First-principles data

With PBE, we obtain for Li2TaPO6 in R-3 a harmonic average of the effective mass of holes over crystal directions of 2.764 mₑ.

Calculations on Cd5Zn2SSe6 in R3m (+3% biaxial strain in the (10-10) plane) with PBEsol yield a perpendicular strain ε_⊥ along the (10-10) normal of -3.059 %.

With GFN1-xTB (tight binding), we obtain for gallium nitride (GaN) in P-6m2 an atomic volume of 11.7 Å^3/atom. Experiment gives GaN (P63mc) a volume of 11.52 Å³/atom (diffraction).

Calculations on ZrGe2Si3N8 in C2 with PBEsol yield a theoretical direct gap E_g,dir of 1.849 eV.

Calculations on cubic perovskite KMgF3 in Pm-3m (ε_biax = -1% in the (110) plane) with PBE (remark: without LO-TO splitting) yield a top zone-centre optical mode of 461 cm^-1. Experimentally, unstrained KMgF3 (Pm-3m) has a highest zone-centre phonon of 456.7 cm⁻¹ (single crystal, infrared reflectivity at room temperature).

With PBE+U, we obtain for silver cobalt manganese fluoride (Ag2CoMnF7) in Imma an atomic volume of 14.1 Å^3/atom.

Calculations on WV3Se6Te2 in P3m1 with PBEsol yield a mean density of states in a window of roughly ±0.4 eV centred on E_F of 0.485 states/eV per atom, a DOS spin polarization near E_F of -16.43 % and a maximum atom-resolved spin moment of 0.736 μB.

Calculations on Ge4S2SeTe in Pm (+1% biaxial strain in the (001) plane) with GLLB-SC yield an electron effective mass of 0.28 mₑ.

Calculations on B2 CsCl (ε_biax = -1.5% in the (001) plane) with PBEsol yield a strain energy of 2.277 meV/atom and a mean biaxial stress (tension positive) of -0.662 GPa.

Calculations on an ultrathin sheet of indium telluride (InTe) with LDA yield a mean NN distance of 2.780 Å, a separation of the outermost nuclei along the surface normal of 3.706 Å, a unit-cell edge length a of 4.240 Å, a cell parameter along the b axis of 11.18 Å and an average Te-site bond length (3 nearest neighbors) of 2.838 Å.

Calculations on intermetallic TiCr6Sn6 in Cmmm with PBE yield a maximum atom-resolved spin moment of 2.150 μB.

Calculations on WMoGeSi3 in Cm (ε_biax = +3% in the (001) plane) with PET-MAD-S 1.6 (machine-learned potential) yield a strain energy of 31.62 meV/atom and a mean biaxial stress (tension positive) of 11.79 GPa.